DFT results

CaCuZnMnSe4 [P3m1]
functional: DFT-r2SCAN
highest magnetic moment on any atom: 4.23 Bohr magnetons
magnetization: 0.00 T
absolute spin polarisation at the Fermi level: 0.00 %
lowest energy among non-FM spin configurations, referenced to FM: -113 meV per magnetic atom

ZrCo3Ge3 [C2/m]
functional: DFT-r2SCAN
remark: the magnetic order is undecided
highest magnetic moment on any atom: 0.51 Bohr magnetons
magnetization: 0.00 T
absolute spin polarisation at the Fermi level: 0.00 %
lowest energy among non-FM spin configurations, referenced to FM: -4 meV per magnetic atom

Ti2FeB6 [P6/mmm]
functional: DFT-r2SCAN
highest magnetic moment on any atom: 2.16 Bohr magnetons
magnetization: 0.32 T
absolute spin polarisation at the Fermi level: 72 %
lowest energy among non-FM spin configurations, referenced to FM: 31 meV per magnetic atom

orthorhombic Co3O2(BO3) [Pbam, #55]
functional: r2SCAN+U
highest magnetic moment on any atom: 2.57 Bohr magnetons
magnetization: 0.42 T
lowest energy among non-FM spin configurations, referenced to FM: -18 meV per magnetic atom
experiment: ordered moment = 3.8 μB (for Co, the largest of four cobalt sites, at a low temperature, by neutron diffraction)

MoMnCo2 [Fm-3m]
functional: DFT-r2SCAN
highest magnetic moment on any atom: 3.51 Bohr magnetons
magnetization: 1.55 T
absolute spin polarisation at the Fermi level: 28 %
lowest energy among non-FM spin configurations, referenced to FM: 110 meV per magnetic atom

triclinic Hf6O12(O2) [P-1, #2]
functional: r2SCAN+rVV10
highest magnetic moment on any atom: 0.59 Bohr magnetons
magnetization: 0.00 T
lowest energy among non-FM spin configurations, referenced to FM: -6 meV per magnetic atom

rhombohedral Ti3Te7 [R-3m, #166]
functional: r2SCAN+rVV10
remark: the magnetic order is undecided
highest magnetic moment on any atom: 0.10 Bohr magnetons
magnetization: 0.01 T
absolute spin polarisation at the Fermi level: 11 %
lowest energy among non-FM spin configurations, referenced to FM: 1 meV per magnetic atom

trigonal MnInGaAlO6 [P3m1, #156]
functional: DFT-r2SCAN
highest magnetic moment on any atom: 2.95 Bohr magnetons
magnetization: 0.00 T
lowest energy among non-FM spin configurations, referenced to FM: -150 meV per magnetic atom

orthorhombic Y2Sc2ZrP3 [Cmcm, #63]
functional: r2SCAN+rVV10
highest magnetic moment on any atom: 0.25 Bohr magnetons
magnetization: 0.00 T
absolute spin polarisation at the Fermi level: 0.00 %
lowest energy among non-FM spin configurations, referenced to FM: -7 meV per magnetic atom

hexagonal Hf2VN4 [P6_3/mmc, #194]
functional: DFT-r2SCAN
remark: the magnetic order is undecided
highest magnetic moment on any atom: 0.89 Bohr magnetons
magnetization: 0.14 T
absolute spin polarisation at the Fermi level: 90 %
lowest energy among non-FM spin configurations, referenced to FM: 1 meV per magnetic atom

orthorhombic AlRuO4 [Cmmm, #65]
functional: DFT-r2SCAN
highest magnetic moment on any atom: 1.31 Bohr magnetons
magnetization: 0.00 T
absolute spin polarisation at the Fermi level: 0.00 %
lowest energy among non-FM spin configurations, referenced to FM: -32.4 meV per magnetic atom

triclinic TiRu3O6 [P-1, #2]
functional: r2SCAN+U
highest magnetic moment on any atom: 0.76 Bohr magnetons
magnetization: 0.00 T
absolute spin polarisation at the Fermi level: 0.00 %

orthorhombic NiTeO3 [Pnma, #62]
functional: DFT-r2SCAN
highest magnetic moment on any atom: 1.63 Bohr magnetons
magnetization: 0.00 T
lowest energy among non-FM spin configurations, referenced to FM: -40 meV per magnetic atom
experiment: ordered moment = 1.88 μB (for Ni, along b, 2.5 K, neutron powder diffraction)

Fe2Co [P-3m1]
functional: DFT-r2SCAN
highest magnetic moment on any atom: 2.84 Bohr magnetons
magnetization: 2.48 T
absolute spin polarisation at the Fermi level: 26 %
lowest energy among non-FM spin configurations, referenced to FM: 270 meV per magnetic atom
experiment: Fe2Co (phase not stated): saturation magnetisation = 2.43 T (298 K, saturation induction, approximate composition)

FeCoIrPt [P42/mmc]
functional: DFT-r2SCAN
highest magnetic moment on any atom: 3.33 Bohr magnetons
magnetization: 0.00 T
absolute spin polarisation at the Fermi level: 0.00 %
lowest energy among non-FM spin configurations, referenced to FM: -59 meV per magnetic atom

Sr8Ni4O15 [C2/m]
functional: DFT-r2SCAN
remark: the magnetic order is undecided
highest magnetic moment on any atom: 0.80 Bohr magnetons
magnetization: 0.08 T
absolute spin polarisation at the Fermi level: 71 %
lowest energy among non-FM spin configurations, referenced to FM: 0.0 meV per magnetic atom